{"compound": "MoSiC2", "space_group": "R3m", "system": "Ta substituting for Mo, 25% Ta", "method": "DFT-PBE", "lattice constant a [Å]": 3.138, "unit cell dimension c [Å]": 16.75, "mean distance between the dopant and its 4 nearest neighbours [Å]": 2.114, "per-atom volume change ΔV/V_0 [%]": 1.428}
{"compound": "rock-salt titanium monocarbide", "space_group": "Fm-3m", "system": "neutral C_i defect, 32-site supercell, μ_Ti at the Ti-rich limit", "method": "DFT-PBEsol", "defect formation energy [eV]": 4.79}
{"compound": "SrSnS3", "space_group": "Pnma", "system": "(010) facet, film 5.8 angstroms in thickness", "method": "DFT (LDA)", "valence band maximum below the vacuum level [eV]": 6.29}
{"compound": "ordered Cd0.5Zn0.5S", "space_group": "Pm", "system": "neutral V_Cd defect (site 3 of 3), 24-atom cell, chemical potentials of the pure elements", "method": "MACE-MPA-0 (machine-learned potential)", "defect formation energy [eV]": 3.05}
{"compound": "SnGeSi4O12", "space_group": "C2", "method": "rigid-ion Morse (force field)", "bulk modulus K [GPa]": 30}
{"compound": "rock-salt lead(II) selenide", "space_group": "Fm-3m", "system": "neutral Pb_i defect, 32-site supercell, μ_Pb at the Pb-rich limit", "method": "r2SCAN+rVV10", "remark": "doubtful: it includes the strain energy of another functional's geometry", "defect formation energy [eV]": 2.68}
{"compound": "CrTaTe4", "space_group": "Pmn2_1", "method": "rev-vdW-DF2", "electronic density of states near the Fermi level (within about 0.4 eV) [states/eV per atom]": 0.445, "spin polarization around the Fermi energy [%]": -21.81, "highest spin magnetic moment among all atomic sites [μB]": 2.683}
{"compound": "B2NP", "space_group": "R3m", "system": "(11-20) surface, 5.8 Å film", "method": "DFT-PBEsol", "valence band maximum below the vacuum level [eV]": 5.37}
{"compound": "Sc3In2N5", "space_group": "C2/m", "system": "neutral N interstitial, 30-atom cell", "method": "DFT-PBEsol", "total magnetic moment per cell [μB]": 1, "highest spin magnetic moment among all atomic sites [μB]": 0.237}
{"compound": "ordered In0.5Ga0.5N", "space_group": "P-4m2", "system": "neutral N_Ga defect, 32-atom supercell", "method": "DFT-r2SCAN", "theoretical max. energy gap near E_F [eV]": 0.785, "theoretical energy gap between occupied and unoccupied states [eV]": 0.785, "experimental value": "In0.5Ga0.5N (alloy, wurtzite, P63mc): band gap = 1.75 eV (film, 295 K, optical absorption)"}
{"compound": "GeSi3O8", "space_group": "Pmmm", "method": "HSE06@PBE", "theoretical band gap [eV]": 5.65}
{"compound": "Na7Al3O8", "space_group": "P-1", "system": "neutral V_Al defect (site 1 of 3), 36-atom supercell", "method": "DFT-r2SCAN", "avg. 1NN radial relaxation around the defect (+ outward, − inward) [Å]": 0.302, "largest displacement magnitude among host-lattice atoms [Å]": 0.678}
{"compound": "MgCrPBr", "space_group": "Pmm2", "method": "DFT-PBEsol", "volume [Å3/atom]": 24.3}
{"compound": "Ge3C", "space_group": "R3m", "system": "(11-20) facet, film 3.7 angstroms in thickness", "method": "DFT-PBE", "CBM depth below vacuum [eV]": 4.07}
{"compound": "Ca3LaSi8", "space_group": "P-4m2", "system": "neutral O_i defect, 24-atom cell, chemical potentials of the pure elements", "method": "PW91", "remark": "doubtful: it includes the strain energy of another functional's geometry", "defect formation energy [eV]": -3.12}
{"compound": "Sn4S5Se2Te", "space_group": "Cm", "system": "P_Se defect, 1 in every 4 substituted", "method": "DFT (LDA)", "energy of substitution [eV]": 1.55}
{"compound": "TiSi (titanium monosilicide)", "space_group": "Cmmm", "system": "(010) facet, film 6.3 angstroms in thickness", "method": "WC", "vacuum work function [eV]": 3.61}
{"compound": "rock-salt SnAs", "space_group": "Fm-3m", "method": "SevenNet-0 (machine-learned potential)", "volume [Å3/atom]": 24.7}
{"compound": "chalcopyrite AGSe", "space_group": "I-42d", "method": "DFT-PBEsol", "lattice constant a [Å]": 5.917, "unit cell dimension c [Å]": 11.11, "calculated density [g/cm³]": 5.733, "mean nearest-neighbour (NN) spacing [Å]": 2.470, "shortest interatomic distance [Å]": 2.426, "experimental value": "a = 5.985, c = 10.9 Å (chalcopyrite, 298 K), density = 5.84 g/cm³ (chalcopyrite, X-ray)"}
{"compound": "Co2PtAl", "space_group": "I4/mmm", "system": "(100) surface, 7.3 Å film", "method": "DFT-PBEsol", "electronic density of states near the Fermi level (within about 0.2 eV) [states/eV per atom]": 1.229, "spin polarization around the Fermi energy [%]": -63.61, "highest spin magnetic moment among all atomic sites [μB]": 1.460}
{"compound": "ordered NiGe0.5Si0.5", "space_group": "Pmn2_1", "system": "(010) facet, film 16.0 angstroms in thickness", "method": "DFT-PBEsol", "electronic density of states near the Fermi level (within about 0.2 eV) [states/eV per atom]": 0.449}
{"compound": "Ca3GaAl2Sb", "space_group": "Imm2", "system": "(100) facet, film 8.6 angstroms in thickness", "method": "r2SCAN+D3(BJ)-ATM", "vacuum work function [eV]": 3.60}
{"compound": "hcp Ag", "space_group": "P63/mmc", "system": "(0001) surface, 9.5 Å film", "method": "DFT (LDA)", "remark": "doubtful: the k-mesh, or the interpolation on it, may be too coarse", "vacuum work function [eV]": 4.89, "experimental value": "Ag (fcc, Fm-3m): work function = 4.3 eV"}
{"compound": "Ga4ScAlN6", "space_group": "Cm", "system": "C_N defect (site 2 of 6), 1 in every 18 substituted", "method": "r2SCAN+D3(BJ)", "energy of substitution [eV]": 4.41}